Benchmark for EuMoO4 (I41/a)

Lattice constant a
- calculated, DFT (PBEsol): 5.291 Å
- measured: 5.391 Å (single crystal, 296 K, single-crystal X-ray diffraction)

Lattice constant c
- calculated, DFT (PBEsol): 11.51 Å
- measured: 12.006 Å (single crystal, 296 K, single-crystal X-ray diffraction)